Simulation summary

We ran r²SCAN+D3(BJ) on chlorine substituting for tellurium in trigonal Hf₃S₃Se₂Te (space group P3m1, No. 156) (1 of 4 replaced) and found that its N(E) within ~0.4 eV of EF is 0.231 states/eV per atom.
When phosphorus substituting for tellurium (3-fold site) in trigonal Rh₅Te₈ (space group P3̄m1, No. 164) (1 of 16 replaced) is calculated with HLE17, the N(E) within ~0.4 eV of EF is 0.596 states/eV per atom.
When chlorine substituting for selenium (site 1 of 2) in rhombohedral Pd₃CuSe₆ (space group R3, No. 146) (1 of 24 replaced) is calculated with optB88-vdW, the N(E) within ~0.4 eV of EF is 0.468 states/eV per atom.
When a neutral Ge-on-P antisite in AuGeP2 (space group I-42d) (32-atom cell) is calculated with r2SCAN meta-GGA, the N(E) within ~0.4 eV of EF is 0.380 states/eV per atom.
We ran HSE06 hybrid DFT on copper substituting for silver in hexagonal SrAg₂Al₃ (space group P6/mmm, No. 191) (1 of 12 replaced) and found that its N(E) within ~0.4 eV of EF is 0.236 states/eV per atom.
We ran HSE06 hybrid DFT on Cr substituting for V in Zr2TiVN4 (space group R3m) (1 in 4) (remark: doubtful: the cell isn't fully relaxed) and found that its N(E) within ~0.4 eV of EF is 0.258 states/eV per atom, its spin polarisation near the Fermi level is -4.83 %, its net spin magnetisation per cell is 7.428 μ_B and its largest local magnetic moment (spin contribution) is 2.567 μ_B.
When orthorhombic TiWPt₂Al₄ (space group Pmm2, No. 25) is calculated with r²SCAN+SOC, the N(E) within ~0.4 eV of EF is 0.498 states/eV per atom.
When Hf substituting for Ta in Ta2AlC MAX phase (space group P63/mmc) (1 in 16) is calculated with r2SCAN meta-GGA, the N(E) within ~0.4 eV of EF is 0.284 states/eV per atom.
We ran TM on a neutral vacancy on the tin sublattice in hexagonal Zr₃Nb₂Sn₃ (space group P6₃/mcm, No. 193) (simulation box of 32 atoms) and found that its N(E) within ~0.4 eV of EF is 0.721 states/eV per atom.
When bismuth substituting for titanium in tetragonal TiAl₂ (space group I4₁/amd, No. 141) (1 of 8 replaced) is calculated with rev-vdW-DF2, the N(E) within ~0.4 eV of EF is 0.527 states/eV per atom.
We ran r2SCAN meta-GGA on gallium substituting for aluminum in tetragonal Sc₂ZnAl₂ (space group P4/mbm, No. 127) (1 of 16 replaced) and found that its N(E) within ~0.4 eV of EF is 0.472 states/eV per atom.
We ran r²SCAN+SOC on the neutral vanadium self-interstitial in monoclinic Ta₃NbV₂C₃ (space group Cm, No. 8) (simulation box of 27 atoms) and found that its N(E) within ~0.4 eV of EF is 0.401 states/eV per atom.
We ran HISS on a neutral vacancy on the nitrogen sublattice (next to 2 Mo and 3 Ta) in orthorhombic Ta₂MoN₃ (space group Pmc2₁, No. 26) (simulation box of 24 atoms) and found that its N(E) within ~0.4 eV of EF is 0.244 states/eV per atom.
When neutral antisite niobium on the indium sublattice in cubic NbV₄In (space group F4̄3m, No. 216) (simulation box of 24 atoms) is calculated with HISS, the N(E) within ~0.4 eV of EF is 0.773 states/eV per atom.
We ran HSE06 hybrid DFT on cubic Cu₄PdO₈ (space group F4̄3m, No. 216) and found that its N(E) within ~0.4 eV of EF is 0.227 states/eV per atom, its spin polarisation near the Fermi level is -79.97 % and its largest local magnetic moment (spin contribution) is 1.298 μ_B.
We ran r2SCAN meta-GGA on tin substituting for titanium (site 1 of 2) in hexagonal Ti₄ZnInO₂ (space group P6̄m2, No. 187) (1 of 16 replaced) and found that its N(E) within ~0.4 eV of EF is 0.600 states/eV per atom.
We ran HSE06 hybrid DFT on In substituting for Ge (5-fold site) in Ba2MgAu4Ge3 (space group C222) (1 in 9) and found that its N(E) within ~0.4 eV of EF is 0.366 states/eV per atom.
We ran DFT (PBEsol) on the neutral boron interstitial in rhombohedral Pd₅In (space group R32, No. 155) (simulation box of 24 atoms) and found that its N(E) within ~0.4 eV of EF is 0.652 states/eV per atom.
When Sb substituting for Sn in La3RhAl3Sn2 (space group P31m) (1 in 6) is calculated with HISS, the N(E) within ~0.4 eV of EF is 0.337 states/eV per atom.
When manganese substituting for titanium (3-fold site) in rhombohedral Ti₈C₅ (space group R3̄m, No. 166) (1 of 16 replaced) is calculated with MS-B86bl, the N(E) within ~0.4 eV of EF is 0.466 states/eV per atom, the spin polarisation near the Fermi level is 3.38 %, the net spin magnetisation per cell is 2.183 μ_B and the largest local magnetic moment (spin contribution) is 2.946 μ_B.
When trigonal ordered Ba₀.₅Ca₀.₅PtGa (space group P3̄m1, No. 164) is calculated with OFR2, the N(E) within ~0.4 eV of EF is 0.583 states/eV per atom.
When a neutral P-on-Ni antisite in YNiP (space group P63/mmc) (36-atom cell) is calculated with HSE06 hybrid DFT, the N(E) within ~0.4 eV of EF is 0.373 states/eV per atom.
We ran HSE06 hybrid DFT on Sr4Pt2Cu6PbAs7 (space group C2) (close pair) and found that its N(E) within ~0.4 eV of EF is 0.316 states/eV per atom.
When monoclinic Sc₂Pt₄Zn₃ (space group C2/m, No. 12) is calculated with vdW-DF2, the N(E) within ~0.4 eV of EF is 0.342 states/eV per atom.
We ran HSE06 hybrid DFT on AuTlSb (space group Pna21) and found that its N(E) within ~0.4 eV of EF is 0.220 states/eV per atom.
We ran DFT (PBEsol) on triclinic CuWO₄ (remark: not the ground state) and found that its N(E) within ~0.4 eV of EF is 0.209 states/eV per atom, its spin polarisation near the Fermi level is -23.65 % and its largest local magnetic moment (spin contribution) is 0.607 μ_B. Experiment gives CuWO4 (P-1) an ordered moment of 0.67 μB (for Cu).
We ran TM on phosphorus substituting for arsenic in monoclinic MgPd₇Sb₂As₂ (space group C2/m, No. 12) (1 of 8 replaced) and found that its N(E) within ~0.4 eV of EF is 0.444 states/eV per atom.
When trigonal Si₅C (space group P3̄m1, No. 164) is calculated with HSEsol, the N(E) within ~0.4 eV of EF is 0.035 states/eV per atom.
When a neutral vacancy on the tantalum sublattice (site 3 of 3) in triclinic Ta₃Mo (space group P1̄, No. 2) (simulation box of 32 atoms) is calculated with MS-PBEl, the N(E) within ~0.4 eV of EF is 0.995 states/eV per atom.
We ran r2SCAN meta-GGA on zirconium substituting for titanium in tetragonal Ti₂Mo (space group I4/mmm, No. 139) (1 of 18 replaced) and found that its N(E) within ~0.4 eV of EF is 1.349 states/eV per atom.
When α-Fe is calculated with TM, the N(E) within ~0.4 eV of EF is 0.864 states/eV per atom, the spin polarisation near the Fermi level is 38.17 % and the largest local magnetic moment (spin contribution) is 2.104 μ_B. Experimentally, it has an ordered moment of 2.2 μB (for Fe, neutron scattering).
We ran HSE12 on tetragonal Sc₄AsSe₃ (space group I4/mmm, No. 139) and found that its N(E) within ~0.4 eV of EF is 0.325 states/eV per atom.